Calculated properties

We ran PBEsol+D3 on rock-salt CaS (space group Fm-3m) (-1% uniaxial strain along [001]) (remark: doubtful) and found that its mean electron mass is 0.37 m_e.
We ran optB88-vdW on GaBP2 (space group P-4m2, #115) and found that its mean electron mass is 0.26 m_e.
When SrGaSnH (space group P3m1, #156) (+1.5% uniaxial strain along [0001]) is calculated with r2SCAN, the lattice constant a is 4.441 Å, the lattice constant c is 5.241 Å, the density is 5.140 g/cm³, the mean distance to the nearest neighbour is 2.178 Å, the shortest distance from Sr to its first shell of neighbours is 2.592 Å and the longest distance from Sr to its first shell of neighbours is 2.592 Å. In the lab, unstrained SrGaSnH (P3m1) shows a = 4.483, c = 5.191 Å (diffraction).
We ran HSE06@PBE on CsCl (space group Fm-3m, #225) (on the lattice of RbCl) and found that its calculated smallest direct gap is 6.264 eV. Measurements on unstrained CsCl (Pm-3m) find a band gap of 8.2 eV.
When ZrTaSi2 (space group R-3m, #166) is calculated with r2SCAN, the lowest optical phonon at the zone centre (negative if imaginary) is 138.6 cm⁻¹.
We ran AM05 on wurtzite ZnS (space group P63mc, #186) (+1% uniaxial strain along [0001]) and found that its energy relative to the unstrained cell is 0.667 meV/atom and its uniaxial stress, positive in tension is 1.274 GPa.
We ran PBEsol on Ca2ZnN2 (space group I4/mmm, #139) (at 16 GPa) (remark: without LO-TO splitting) and found that its top optical phonon is 751 cm-1.
When hcp Mg (space group P63/mmc) is calculated with PBE+rVV10L, the density of states within about 0.2 eV of the Fermi level is 0.430 states/eV per atom, the Drude plasma energy (mean over directions) is 7.714 eV, the Drude plasma energy (in the basal plane) is 7.559 eV, the Drude plasma energy (along c) is 8.015 eV, the resistivity times mean free path, ρλ (mean over directions) is 9.586 10⁻¹⁶ Ω m² and the resistivity times mean free path, ρλ (in the basal plane) is 9.784 10⁻¹⁶ Ω m².
We ran HSE06 on rock-salt PbTe (space group Fm-3m) and found that its calculated smallest direct gap is 0.818 eV. Measurements on PbTe (Fm-3m) find a smallest direct gap of 0.32 eV (rocksalt, 300 K).
We ran PBEsol on hexagonal Li3Sb and found that its elastic constant C33 is 76.50 GPa, its elastic constant C44 is 16.31 GPa, its highest zone-centre vibration of the computed cell is 424.6 cm⁻¹, its Poisson's ratio (Hill average) is 0.172, its longitudinal speed of sound in a polycrystal is 4.537 km/s and its transverse speed of sound in a polycrystal is 2.856 km/s.
We ran PBEsol on NbWSi4 (space group Cmmm, #65) and found that its energy of formation is -0.51 eV/atom.
We ran PBEsol on W2CoNi (space group Pmmm, #47) and found that its volume is 12.8 Å³/atom.
When MgZnO2 (space group P4/mmm) (+2.4% biaxial strain in the (001) plane) is calculated with GW (G0W0@PBE), the calculated smallest direct gap is 4.279 eV. Measurements on MgZnO2 (alloy, P63mc) find a band gap of 4.5 eV (film).
We ran PBE on Si2CSn (space group Fmm2, #42) (+2% uniaxial strain along [001]) and found that its energy relative to the unstrained cell is 3.343 meV/atom and its uniaxial stress, positive in tension is 2.856 GPa.
When ZrHfC (space group R3m, #160) is calculated with PBEsol, the lowest optical phonon at the zone centre (negative if imaginary) is 167.4 cm⁻¹, the resistivity from phonons at 300 K (in the basal plane) is 19.19 μΩ cm, the resistivity from phonons at 300 K (along c) is 33.13 μΩ cm, the electron-phonon coupling constant λ is 0.314 and the electrons' mean free path at 300 K is 7.224 nm.
We ran PBEsol on RuSiO4 (space group I41md, #109) and found that its density is 5.888 g/cm³, its mean distance to the nearest neighbour is 1.804 Å, its lattice constant a is 6.122 Å, its lattice constant c is 5.814 Å, its mean distance from Si to its 6 nearest neighbours is 1.810 Å and its mean distance from Ru to its 6 nearest neighbours is 1.948 Å.